Computed values

[rev-vdW-DF2] 2H-SnS2 in #164, -1% uniaxial strain along [1-100]: volume = 22.9 Å³ per atom
[BEEF-vdW] Ti2VSi2 in #127, +1% uniaxial strain along [110]: volume = 14.6 Å³ per atom
[HSEsol] NiBi2 in #12: volume = 22.7 Å³ per atom
[r²SCAN] AgRhS2 in R-3m: volume = 19.3 Å³ per atom
[PBEsol] Sr2CN2O in #166: volume = 16.5 Å³ per atom
[PBEsol] In2Ga2Se3S in #6: volume = 28.4 Å³ per atom
[HSE06+D3(BJ)] SeO2 in P42/mbc, -3% biaxial strain in the (001) plane: volume = 13.6 Å³ per atom [measured: unstrained SeO2 (P42/mbc): volume = 14.65 Å³/atom (173 K, diffraction)]
[BEEF-vdW] TiRhAl2 in #187: volume = 15.5 Å³ per atom